Computed values

We ran DFT-PBEsol on In4P3Sb (space group Pmm2, #25) and found that its lowest optical phonon at the zone centre (negative if imaginary) is 42.10 cm⁻¹. As measured, unstrained PtN2 (Pa-3) has a highest zone-centre phonon of 891 cm⁻¹ (Raman). We ran DFT-PBEsol on PtN2 (space group Pa-3) (+0.75% uniaxial strain along [001]) (remark: without LO-TO splitting) and found that its highest zone-center phonon is 909 cm-1.